r2SCAN meta-GGA predicts that rhombohedral Au1 In1 O2 in R-3m (-2% uniaxial strain along [11-20]) has a calculated Eg^dir of 1.323 eV. PET-OMAD-S (machine-learned potential) gives fcc scandium(II) hydride (remark: without LO-TO splitting) a top zone-centre optical mode of 1191 cm^-1. DFT (PBE) predicts that orthorhombic Au1 Ir1 Ni2 in Pmmm (at 1.5 GPa) (remark: doubtful) has a magnetic moment per atom of 0.2 μB per atom. HSE06 hybrid DFT predicts that a sheet of MgZnCl4 has a conduction band minimum below the vacuum level of 2.6 eV. PBE+D3(BJ) gives orthorhombic Mo1 Se4 Te4 W3 in Pmm2 (+2% uniaxial strain along [001]) an a-axis length of 3.384 Å, a b-axis length of 13.33 Å, a length of lattice vector c of 5.981 Å, a mass density of 9.068 g/cm³, an average nearest-neighbor distance of 2.602 Å and a distance from molybdenum to the closest atom in its first coordination shell of 2.547 Å. PBE+D3(BJ) predicts that trigonal S2 Se2 Sn1 V1 in P3m1 (+1.5% biaxial strain in the (0001) plane) has an a-axis length of 3.585 Å, a length of lattice vector c of 11.66 Å, a mass density of 5.011 g/cm³, an average nearest-neighbor distance of 2.547 Å, a distance from tin to the closest atom in its first coordination shell of 2.558 Å and a longest Sn–neighbour distance in the first coordination sphere of 2.561 Å. DFT (PBE) predicts that trigonal Mg4 S1 Se2 Te1 in P3m1 has a compression modulus of 43 GPa. DFT-LDA predicts that hexagonal Fe3 Ge2 in P-6m2 has a magnetic moment per atom of 0.9 μB per atom. In the lab, Fe1.5Ge (alloy, Ni2In type, P63/mmc) shows a saturation moment per atom of 0.84 μB. vdW-DF2 predicts that monoclinic Ge1 O6 Ti2 in C2 (remark: without LO-TO splitting) has a top zone-centre optical mode of 887 cm^-1. PET-OMat-S (machine-learned potential) predicts that tetragonal Cs1 P2 Ti2 in I4/mmm has a C44 of 8.38 GPa, a νH of 0.288, a longitudinal acoustic velocity (polycrystalline average) of 3.777 km s⁻¹, a transverse sound velocity vt of the polycrystalline aggregate of 2.062 km s⁻¹ and a Debye temperature (elastic) of 227.9 K. DFT (PBE) gives tetragonal Ba1 Ca1 O6 Ti2 in P4/mmm (+3% biaxial strain in the (110) plane) a volume per atom of 13 Å³ per atom. PET-OMat-S (machine-learned potential) gives HfTiVN3 in C2/c a formation energy from the elements of -1.5 eV atom⁻¹. DFT (PBE) gives a freestanding sheet of Re2 S3 Se1 (on the lattice of W2S3Se) (remark: doubtful) a work function φ of 4.8 eV. r2SCAN+rVV10 gives hexagonal gallium(III) nitride in P6_3/mmc a volume per atom of 15 Å³ per atom. Experiment gives GaN (P63mc) a volume of 11.52 Å³/atom (diffraction). DFT (PBEsol) gives a sheet of InBr an ionisation energy of 5.1 eV. DFT (PBEsol) predicts that cubic Cu1 Ni1 Rh1 Ru1 in F-43m (on the lattice of CuRuCoNi) has a magnetic moment per atom of 0.0 μB per atom. PET-MAD-S 1.6 (machine-learned potential) predicts that SnGe in I-4m2 (-1% uniaxial strain along [110]) has a volume per atom of 23 Å³ per atom. r2SCAN meta-GGA gives tetragonal Ba2 Ge2 O8 V1 in P4bm a maximum local spin moment of 1.020 μB. optB88-vdW gives trigonal Hf1 Se1 Te1 in P3m1 a formation energy from the elements of -1.2 eV atom⁻¹. vdW-DF2 predicts that cubic elemental silicon in Ia-3 has a compression modulus of 67 GPa. As measured, it has a bulk modulus of 117 GPa (Si-III (bc8), pressure derivative fixed at 5, compression). rev-vdW-DF2 gives hexagonal Mo1 Se2 Ta1 Te2 in P-6m2 a volume per atom of 24 Å³ per atom. DFT-LDA predicts that orthorhombic Cl1 Cu1 Mg1 P1 in Pmm2 has a density of states N(E) averaged over approximately EF ± 0.2 eV of 0.243 states/eV per atom and a Fermi velocity averaged over the Fermi surface of 4.943 10⁵ m/s. rev-vdW-DF2 predicts that hexagonal Br1 Mg2 P1 in P-6m2 has a volume per atom of 28 Å³ per atom. DFT (PBE) gives rhombohedral Al1 Mn1 O6 Y2 in R-3 (on the lattice of La2MnAlO6) an average nearest-neighbor distance of 2.027 Å and a mean Y-site bond distance (CN = 3) of 2.261 Å.